Calculated properties

r²SCAN+D3(BJ) gives cinnabar (HgS) [P3221] an atomic volume of 24.1 Å3/atom. In experiments on it, the volume is 23.55 Å³/atom (diffraction).

DFT-LDA predicts that Pb3CdS4 [C2/m, no. 12] has an atomic volume of 23.3 Å3/atom.

PET-OMat-S (machine-learned potential) predicts that La2PtPdP2 [P-6m2, no. 187] (biaxial ε∥ = -1%, (0001) plane) has an atomic volume of 21.0 Å3/atom.

DFT (r2SCAN) gives BeCu2SnTe4 [I-42m, no. 121] an atomic volume of 27.0 Å3/atom.

hybrid DFT (HSE06) gives Ti6RhNi [Pm-3, no. 200] an atomic volume of 15.1 Å3/atom.

SOGGA gives YTi3Al8 [R3m, no. 160] an atomic volume of 16.7 Å3/atom.

r²SCAN+rVV10 predicts that Sc3Ir2Cu [Cmmm, no. 65] has an atomic volume of 16.5 Å3/atom.

DFT (PBEsol) gives SrAu2 [Fd-3m, no. 227] an atomic volume of 22.1 Å3/atom. In experiments on SrAu2 (Imma), the volume is 24.15 Å³/atom (diffraction).

OFR2 predicts that CsRbNa2Se2 [P4mm] has an atomic volume of 31.2 Å3/atom.

hybrid DFT (HSE06) predicts that NaCaLaBr6 [P3, no. 143] has an atomic volume of 28.4 Å3/atom.

HISS gives AsTe2 [C2/m, no. 12] an atomic volume of 29.2 Å3/atom.

MACE-MPA-0 (machine-learned potential) gives Ca4GeP [P4/mmm, no. 123] an atomic volume of 28.6 Å3/atom.